DFT results

scheelite GdLiF4 / HSEsol / length of lattice vector a: 5.182 Å / c: 10.872 Å
LiFePO4 [Pnma] / PBE / length of lattice vector a: 10.406 Å / lattice constant b: 6.043 Å / c: 4.731 Å [experiment: a = 10.336, b = 6.006, c = 4.693 Å (293 K, diffraction, on the paper's own axes)]
Pb5Ge3O11 [P3] / MS2 / length of lattice vector a: 10.258 Å / c: 10.687 Å [experiment: a = 10.229, c = 10.663 Å (298 K, diffraction)]
EuGe2-type SrGe2 / r²SCAN-L / length of lattice vector a: 4.122 Å / c: 5.170 Å [experiment: a = 4.104, c = 5.165 Å (experimental value quoted from Evers et al.)]
HT-CoLiO2 / PBE / length of lattice vector a: 2.850 Å / c: 14.021 Å [experiment: a = 2.815, c = 14.05 Å (hexagonal, ordered rocksalt, 298 K)]
orthorhombic FeSi2 / r2SCAN / length of lattice vector a: 9.815 Å / lattice constant b: 7.704 Å / c: 7.755 Å [experiment: a = 9.863, b = 7.791, c = 7.833 Å (diffraction, on the paper's own axes)]
orthorhombic Ba2SiO4 [Pnma] / RPBE / length of lattice vector a: 7.633 Å / lattice constant b: 5.947 Å / c: 10.576 Å [experiment: a = 7.507, b = 5.811, c = 10.22 Å (powder XRD, on the paper's own axes)]
Rb [Im-3m] / LAK / length of lattice vector a: 5.650 Å [experiment: a = 5.605 Å (bcc)]